Simulation summary

AlInGa2As3Sb (Amm2), +1.5% biaxial strain in the (001) plane by HSE06 hybrid DFT -> atomic volume 26.2 A^3/atom
hexagonal WC (No. 187), -1.5% (11-20) biaxial strain by r2SCAN+SOC -> atomic volume 10.2 A^3/atom; vs measured: unstrained WC (P-6m2): volume 10.38 Å³/atom (diffraction)
triclinic ordered Pd4AuAl0.5In0.5 (No. 2) by SG4 -> atomic volume 15.2 A^3/atom
orthorhombic Se1 Te5 Zn6 (No. 25) by HSE06 hybrid DFT -> atomic volume 28.0 A^3/atom
trigonal Ge1 Mg2 O4 (No. 164) by rigid-ion Morse (force field) -> atomic volume 11.4 A^3/atom; vs measured: Ge1 Mg2 O4 (Fd-3m): volume 10.01 Å³/atom (diffraction)
rhombohedral B6 Ge1 (No. 166) by HSE06 hybrid DFT -> atomic volume 9.5 A^3/atom
Cu2CdSiSeSTe2 (P1) by r2SCAN meta-GGA -> atomic volume 24.1 A^3/atom
tetragonal Te1 Zr1 (No. 129), +1.2% (001) biaxial strain by optB88-vdW -> atomic volume 26.8 A^3/atom; vs measured: unstrained Te1 Zr1 (P-6m2): volume 23.63 Å³/atom (diffraction)